First-principles data

- rosiaite (lead metaantimonate): r²SCAN crystallographic density D$_{x}$ 6.85 g/cm³, ΔE vs. competing phases -82 meV per atom, cohesion energy 4.32 eV/atom
- LuAgTe$_{2}$ (P$\bar{4}$2$_{1}$m): r2SCAN+rVV10 E$_{f}$ -1.0 eV/atom
- VNi$_{2}$Pt$_{7}$ (Pm): r²SCAN crystallographic density D$_{x}$ 17.72 g/cm³, cohesion energy 5.60 eV/atom, DOS(E$_{F}$) 0.722 per eV per atom
- AlP region 0.65 µm thick with a doping level of 1 × 10¹⁵ cm⁻³: VASP (PBE) breakdown voltage 39.5 V, electron threshold energy for impact ionization 3.20 eV
- ReAlSi (I4mm), hydrogen interstitial ($\mathrm{H_{i}}$): r²SCAN H binding energy (one added atom) -1.64 eV, volume occupied by a single inserted H atom 3.4 Å^3, net cell magnetic moment change ΔM for one added H atom 0.00 μB
- BaCu$_{2}$SeS (I4mm): HSE06 calculated VBM–CBM gap 1.3 eV
- defect chalcopyrite mercury selenogallate: r²SCAN cell volume per atom 26 Å³/atom
- Y2MgNiCd (Cmcm): r²SCAN maximum local magnetic moment 0.36 μB, saturation magnetization 0.00 T, absolute spin polarisation at the Fermi level 0.0 %, energy gain of the FM state over the most stable alternative spin configuration -5 meV per magnetic atom
- LiPtInPb(110) slab (F$\bar{4}$3m): r2SCAN+rVV10 WF 3.7 eV
- Ba2ScRh3 (Immm): r²SCAN crystallographic density D$_{x}$ 6.88 g/cm³, cohesion energy 4.42 eV/atom, DOS(E$_{F}$) 0.824 per eV per atom
- SrSn (Cmcm): PBE cell volume per atom 35 Å³/atom; vs expt.: volume 34.25 Å³/atom (diffraction)
- PrPt3P (P4/nmm): r²SCAN crystallographic density D$_{x}$ 13.79 g/cm³, ΔE vs. competing phases -4 meV per atom, DOS(E$_{F}$) 0.42 per eV per atom